When GaSc6Te2 [P-62m, no. 189] is calculated with DFT (r2SCAN), the electronic density of states near the Fermi level (within about 0.4 eV) is 0.968 states/eV per atom.
When Al2AsIn6P6Sb [Cm, no. 8] is calculated with BLYP+D3(BJ), the E_f is -0.32 eV atom⁻¹.
When ordered Bi2S1.5Se1.5 [Pm, no. 6] is calculated with PET-OMat-S (machine-learned potential) (remark: doubtful: it includes the strain energy of another functional's geometry), the E_f is -0.34 eV atom⁻¹.
We ran r²SCAN+D3(BJ) on the (110) surface of KHg2 [Imma] (10.8 Å film) (remark: doubtful) and found that its electronic density of states near the Fermi level (within about 0.2 eV) is 0.475 states/eV per atom.
When an atomically thin sheet of ordered GeS0.5Se0.5 [P21/m, no. 11] (3 layers) is calculated with DFT-PBE, the conduction band minimum below the vacuum level is 3.57 eV.
When Li substituting for Pd (site 3 of 3) in Pd4Ni2Ge3 [Amm2] (12.5% Li) is calculated with DFT (r2SCAN), the a-axis lattice constant is 3.423 Å, the b-axis length is 11.09 Å, the unit-cell edge length c is 6.544 Å, the doped-site bond distance d_avg, averaged over the 4 nearest neighbours is 2.556 Å and the relative change in mean atomic volume is -1.302 %.
When AsGa(110) surface (16.3 Å film) is calculated with HSE06@PBE, the theoretical electronic band gap is 1.35 eV. Experimentally, bulk AsGa (F-43m) has a band gap of 1.43 eV (bulk).
We ran DFT-PBEsol on BLaNiP(100) surface [P4/nmm, no. 129] (12.1 Å film) and found that its mean nearest-neighbour distance is 2.157 Å, its film thickness (nucleus to nucleus) is 10.70 Å and its minimum distance between any two atoms is 1.882 Å.
When a (001) thin film of Ru (about 9 Å thick, with Ir for the outermost Ru) is calculated with DFT-PBE, the electronic density of states near the Fermi level (within about 0.2 eV) is 1.329 states/eV per atom.
We ran DFT-PBE on Fe(001) surface [Fm-3m, no. 225] (3.4 Å film) (remark: doubtful) and found that its work function is 4.81 eV. Measurements on Fe (Im-3m) find a work function of 4.4 eV ((001) face, approximate value).
We ran DFT-PBE on matlockite-type BaClF(100) surface (10.9 Å film) and found that its E_vac − E_VBM is 6.01 eV.
When GeTa2Te(010) surface [Imm2, no. 44] (7.2 Å film) is calculated with DFT (LDA) (remark: doubtful: it includes the strain energy of another functional's geometry), the surface energy per unit area is 2.04 J/m2.
We ran r²SCAN+D3(BJ) on a sheet of AuBr [P42/ncm] (3 layers) (remark: doubtful) and found that its harmonic mean of the directional hole effective masses is 0.495 m_0.
We ran DFT (LDA) on a Ti_Ga center in GaInPSb [R3m, no. 160] (1 in 7) and found that its electronic density of states near the Fermi level (within about 0.4 eV) is 0.307 states/eV per atom.
We ran hybrid DFT (HSE06) on a Sb_Bi center (site 2 of 3) in nevskite (BiSe) (4.17% Sb) and found that its theoretical E_LUMO − E_HOMO is 0.095 eV.
We ran DFT-PBE on Be2GeLiPb(100) surface [P4/nmm, no. 129] (7.9 Å film) and found that its mean nearest-neighbour distance is 2.397 Å, its film thickness (nucleus to nucleus) is 6.559 Å and its minimum distance between any two atoms is 2.154 Å.
We ran DFT-PBE on InS8Zn7 [P3m1, no. 156] (middle pair) (remark: doubtful: the moment doesn't fit the electron count, so bands are partly filled on this k-mesh) and found that its theoretical largest eigenvalue gap in the neighborhood of the Fermi level is 1.467 eV and its theoretical E_LUMO − E_HOMO is 0.000 eV.
When an atomically thin sheet of 4Hc-Se2Ta (3 layers) is calculated with PBE+D3(BJ), the cleaving energy is 0.59 J/m2.
We ran DFT-PBEsol on MgAgAs-type AuScSn and found that its atomic volume is 22.1 Å3/atom. As measured, AuScSn (F-43m) has a volume of 22.04 Å³/atom (diffraction).
We ran PBE+D3(BJ) on an atomically thin sheet of 1T-S2Ta (2 layers) and found that its work function is 5.12 eV. In the lab, S2Ta (P-3m1) shows a work function of 5.2 eV.
We ran DFT-PBE on CaCuP(11-20) surface [P63/mmc, no. 194] (8.1 Å film) and found that its mean nearest-neighbour distance is 2.463 Å, its film thickness (nucleus to nucleus) is 6.047 Å and its minimum distance between any two atoms is 2.230 Å.
When Ni substituting for Pd (13-fold site) in IrCoPd2As2 [Pmn21] (25% Ni) is calculated with revPBE, the electronic density of states near the Fermi level (within about 0.4 eV) is 0.474 states/eV per atom.
When ordered Si0.5Ge0.5 [Pmma, no. 51] is calculated with DFT-PBEsol, the a-axis lattice constant is 3.925 Å, the b-axis length is 3.934 Å and the unit-cell edge length c is 5.555 Å.
We ran DFT-PBE on C2SiTa(11-20) surface [P63mc, no. 186] (4.8 Å film) and found that its theoretical electronic band gap is 0.00 eV.